We ran r2SCAN meta-GGA on ScRuB2 [Pnma] and found that its modulus of rigidity (G) is 126 GPa and its Young's modulus of elasticity is 318 GPa.
When W4TiHf(331) [#216] is calculated with r2SCAN meta-GGA, the surface energy γ is 3.35 J m⁻².
When NiAs-type SnAu is calculated with r2SCAN meta-GGA, the net transport spin polarization along the majority-spin direction is 0.00 %, the minimum plasma frequency over all directions is 6.72 eV, the plasma frequency maximized over polarization directions is 7.65 eV, the resistivity–mean free path product is 11.3 10⁻¹⁶ Ω m², the resistivity–mean free path product along the most favorable axis is 10.5 10⁻¹⁶ Ω m² and the ρ0λ along the worst transport axis is 13.4 10⁻¹⁶ Ω m².
We ran r2SCAN meta-GGA on IrZr(151) [#63] and found that its E_vac − EF is 3.98 eV.
We ran HSE06 hybrid DFT on InB3O6 [#5] and found that its calculated smallest valence-to-conduction band separation at the same k-point is 5.59 eV and its calculated band gap including spin-orbit coupling is 5.27 eV.
We ran r2SCAN meta-GGA on ZrMn6Si6 [P6/mmm] and found that its maximum atomic magnetic moment μ_max is 2.22 μB, its magnetization is 0.00 T, its absolute value of the spin polarization at EF is 0.00 % and its energy change from FM to the most stable non-FM ordering is -21 meV per magnetic atom.
In experiments on Nb2CoO6 (Pbcn), the density is 5.56 g/cm³. When columbite Nb2CoO6 is calculated with r2SCAN+U, the mass density is 5.52 g/cm3 and the formation energy with respect to competing phases is -46 meV per atom.
When CuNbSi(110) [#129] is calculated with r2SCAN meta-GGA, the E_vac − EF is 4.48 eV.
When SbB3O6 [#5] is calculated with r2SCANh, the static dielectric constant κ is 9.5.
When chalcopyrite BeGeP2 (temperature: 300, mass of: Be, mass: 112.4) is calculated with Boltzmann equation in the hybrid HSE06, with Be's mass set to 112.4, the proportion of lattice thermal conductivity due to interband phonon tunnelling at 300 K (Boltzmann transport, HSE06, modified mass for one element) is 0.30 %, the Γ_4ph/Γ_total of heat-carrying modes (300 K, BTE, HSE06, modified mass for one element) is 6.6 %, the κL-weighted median phonon MFP at 300 K (HSE06 BTE, one element's atomic mass modified) is 343.5 nm, the a-axis lattice thermal conductivity at 300 K (BTE, HSE06, atomic mass of one element modified) is 47.23 W m⁻¹ K⁻¹, the lattice thermal conductivity along the b axis at 300 K from the Boltzmann transport equation in HSE06 with the atomic mass of one element changed is 47.23 W m⁻¹ K⁻¹ and the κ_lat,c (300 K, BTE, HSE06, mass substitution on one element) is 46.56 W m⁻¹ K⁻¹.
When Hg2GeSiAs4 [#82] is calculated with r2SCAN meta-GGA, the calculated band gap Eg is 0.00 eV.
When orthorhombic Mo3Sc2O12 is calculated with HSE06 hybrid DFT (remark: without LO-TO splitting), the highest Γ-point phonon frequency is 1034 cm^-1.
When GaAuTeS [#9] is calculated with r2SCAN+rVV10, the ΔHf is -0.35 eV atom⁻¹.
When Cr2F5(100) [#15] is calculated with r2SCAN+rVV10, the valence band maximum below the vacuum level is 5.03 eV.
We ran linear response in r2SCAN on GaRhTh [#189] and found that its EPC constant λ calculated with r2SCAN is 0.46.
When Ca2FeNbO6 [P21/c] is calculated with r2SCAN meta-GGA, the maximum atomic magnetic moment μ_max is 3.92 μB, the magnetization is 0.00 T and the energy change from FM to the most stable non-FM ordering is -30 meV per magnetic atom.
When hexagonal La2O3(11-22) is calculated with r2SCAN+rVV10, the surface energy γ is 1.21 J m⁻².
When LaPbCsF6 [#143] is calculated with PBE0, the calculated band gap Eg is 7.37 eV.
When AgNa3 [#59] is calculated with r2SCAN meta-GGA, the modulus of rigidity (G) is 5 GPa and the Young's modulus of elasticity is 14 GPa.
When Zr2SiN [P63/mmc] is calculated with isotropic Eliashberg theory in r2SCAN, the superconducting critical temperature Tc from the isotropic Eliashberg equations is 6.4 K.
When BiCaO3 [#14] is calculated with r2SCAN+rVV10, the mass density is 6.94 g/cm3, the formation energy with respect to competing phases is 18 meV per atom and the atomisation energy per atom is 4.72 eV atom⁻¹.
We ran r2SCAN meta-GGA on NiTi2Zr [#63] and found that its bulk modulus K is 123 GPa.
When W2Sc [#227] is calculated with r2SCAN meta-GGA, the net magnetization is 0.00 μB per atom.
We ran G0W0 from r2SCAN on AgZnInSe3 [I-42d] (start: r²SCAN, carriers: electrons) and found that its G0W0 electron effective mass along the lightest direction is 0.11 m₀, its largest principal electron effective mass (G₀W₀) is 0.12 m₀, its assured DOS mass md* for electrons from G₀W₀ is 0.11 m₀, its G₀W₀ conduction-band complexity factor is 0.9 and its assured electron complexity factor (G0W0) is 0.9.
In experiments on B2O3 (P3121), the formation enthalpy is -1272.8 kJ/mol (hexagonal, 298 K). We ran r2SCAN meta-GGA on B2O3-I and found that its ΔHf is -2.54 eV atom⁻¹.
We ran r2SCAN meta-GGA on Al8CoY2(001) [#123] (non-spin-polarized) and found that its surface energy γ is 1.25 J m⁻².
We ran optB86b-vdW on Li2SbF5 [#8] and found that its calculated band gap Eg is 5.14 eV.
In the lab, BPO4 (I-4) shows a volume of 10.38 Å³/atom (diffraction). We ran rev-vdW-DF2 on cristobalite-like BPO4 and found that its volume per atom is 10.5 Å³ per atom.
When BiErO3 [#62] is calculated with HSE06 hybrid DFT (remark: 4f moments left out), the net magnetization is 0.00 μB per atom.
We ran Boltzmann equation in r2SCAN on KScTe2 [R-3m] and found that its Wigner coherence term as a fraction of the total lattice thermal conductivity at 300 K (r2SCAN, Boltzmann transport) is 3.04 %, its κL anisotropy (max/min) at 300 K from the r²SCAN phonon BTE is 1.58, its lowest principal lattice thermal conductivity at 300 K from the phonon Boltzmann equation with r2SCAN force constants is 2.44 W m⁻¹ K⁻¹, its r2SCAN BTE mode-averaged phonon linewidth normalized by frequency at 300 K is 2.10 % and its r2SCAN direction-averaged lattice thermal conductivity κL at 300 K is 3.38 W m⁻¹ K⁻¹.
We ran r2SCAN meta-GGA on GaCu2BS4 [#121] and found that its mass density is 4.30 g/cm3, its formation energy with respect to competing phases is 40 meV per atom and its atomisation energy per atom is 4.12 eV atom⁻¹.
When CaBi4S7 [C2/m] is calculated with r2SCAN+rVV10, the net magnetization is 0.00 μB per atom.